{"formula": "KNaSn2Cl6", "sg": "R3", "xc": "DFT-HSE06", "computed minimum vertical band gap [eV]": 4.191}
{"formula": "V2BiLuO8", "sg": "I-4, No. 82", "xc": "PET-OMat-S (machine-learned potential)", "elastic modulus C44 [GPa]": 47.79, "ν_VRH": 0.332, "vL (polycrystal) [km/s]": 5.498, "vt (polycrystal) [km/s]": 2.757, "elastic Debye temperature θD [K]": 398.3}
{"formula": "zinc-blende AlAs", "sg": "F-43m", "case": "+0.75% biaxial strain in the (110) plane", "xc": "DFT-HSE06", "computed minimum vertical band gap [eV]": 2.727, "experiment": "unstrained AlAs (zincblende, F-43m): smallest direct gap = 3.02 eV (300 K, earlier measurement quoted from literature)"}
{"formula": "SnPt2Se6", "sg": "P-3m1", "xc": "HSE06+D3(BJ)", "remark": "without LO-TO splitting", "top zone-centre optical mode [cm-1]": 268}
{"formula": "Bi4Mg4RbK3", "sg": "I4mm, No. 107", "xc": "DFT-r2SCAN", "electron band mass [m_e]": 0.10}
{"formula": "Fr2AsOCl3F2", "sg": "Cm", "xc": "DFT-r2SCAN", "maximum zone-centre vibrational frequency of the computational cell [cm-1]": 851.8, "Fr2AsOF5–Fr2AsOCl5 mixing energy (I4mm endmembers as reference) [meV/atom]": 13.88}
{"formula": "VNbN2", "sg": "Pmc21, No. 26", "xc": "DFT-PBEsol", "atomic volume [Å3/atom]": 9.5}
{"formula": "YHfIr2", "sg": "P4/mmm", "xc": "DFT-PBEsol", "DOS within ~0.4 eV of EF [states/eV per atom]": 0.656}
{"formula": "V2WC3", "sg": "Amm2, No. 38", "xc": "DFT-PBEsol", "incompressibility [GPa]": 329}
{"formula": "BiTlTe2", "sg": "R3m, No. 160", "xc": "vdW-DF3-opt1", "enthalpy of formation [eV per atom]": -0.26}
{"formula": "CdBeZn2O4", "sg": "I-42m", "xc": "DFT-PBEsol", "elastic modulus C13 [GPa]": 128.6, "elastic modulus C33 [GPa]": 147.3, "elastic modulus C44 [GPa]": 74.11, "ν_VRH": 0.351, "vL (polycrystal) [km/s]": 5.955, "vt (polycrystal) [km/s]": 2.855}
{"formula": "Sc6Mg2O", "sg": "Fm-3m, No. 225", "xc": "DFT (LDA)", "incompressibility [GPa]": 71}